Simulation summary

Q: What does HSE06 give for cubic ScNiSb (scandium nickel antimonide) (#216)?
A: The computed energy gap is 0.6 eV.
Experimentally, it has a band gap of 0.38 eV (Arrhenius fit of resistivity).

Q: What does r²SCAN+rVV10 give for rhombohedral Na$_4$BaTe$_3$ (sodium barium telluride) (#166)?
A: The computed energy gap is 2.9 eV.